rock-salt CsH [Fm-3m, no. 225] by r2SCAN -> volume per atom 33 A^3/atom [measured: volume = 32.40 Å³/atom (diffraction)]
VTaSe4 [P-6m2], -1.6% biaxial strain in the (0001) plane by PBE+D3(BJ) -> net magnetic moment μ 0.1 μB/atom
InGaS2 [R3m] by SevenNet-0+D3(BJ) (machine-learned potential) -> single-crystal elastic constant C44 9.13 GPa
Cd2SeSO8 [Amm2, no. 38], +1.6% biaxial strain in the (001) plane by PBE -> lattice parameter along the a axis 7.474 Å, lattice parameter b 5.649 Å, unit cell dimension c 8.406 Å, volumetric mass density 4.341 g/cm3, mean nearest-neighbour (NN) spacing 1.695 Å, smallest first-neighbour distance of selenium 1.661 Å
Ru2GaP [P21], -2% uniaxial strain along [001] by PBEsol -> volume per atom 13 A^3/atom
NiPt [R-3m, no. 166], at 1.5 GPa by optB88-vdW -> net magnetic moment μ 0.5 μB/atom [measured: NiPt (disordered, Fm-3m) at ambient pressure: saturation moment per atom = 0.25 μB (disordered, vibrating sample magnetometer)]
NaCl-type GdN, -3% biaxial strain in the (001) plane by PBE -> computed E_g 0.0 eV [measured: GdN (Fm-3m): band gap = 0.95 eV (film, 95 nm, optical absorption)]
Na2Te [Fm-3m] by HSE06@PBE -> computed E_g 2.7 eV
wurtzite HgS by PBEsol -> B_0 60 GPa [measured: HgS (α (cinnabar), P3121): bulk modulus = 19.4 GPa (298 K)]
TiTaSiGe [Pmmm], +1% biaxial strain in the (001) plane by TPSS -> density of states within about 0.2 eV of the Fermi energy 0.472 states/eV per atom
AlB3N2P2, two-dimensional crystal, +3% biaxial strain in its plane by GFN1-xTB (tight binding) -> E(ε) − E(0) 19.82 meV/atom, mean in-plane 2D stress (positive = tensile) 4.977 N/m
CuInW2O8 [C2/c] by PET-OMAD-S (machine-learned potential) -> volume per atom 12 A^3/atom [measured: volume = 11.68 Å³/atom (diffraction)]
TiSnS4 [P-3m1, no. 164], +1.6% biaxial strain in the (0001) plane by LDA -> E(ε) − E(0) 5.402 meV/atom, average of the two in-plane principal stresses (tension taken as positive) 2.710 GPa
δ-HfN, -0.5% biaxial strain in the (001) plane by PET-OMat-S (machine-learned potential) -> frequency of the lowest Γ-point optical mode (negative values denote imaginary frequencies) 468.2 cm⁻¹
Pb2SbBr [P3m1] by PBE0@PBE -> computed E_g 1.2 eV
TiZrS3O [Amm2, no. 38] by SevenNet-l3i5 (machine-learned potential) (remark: without LO-TO splitting) -> highest phonon wavenumber at q = 0 (without LO–TO splitting) 572 cm⁻¹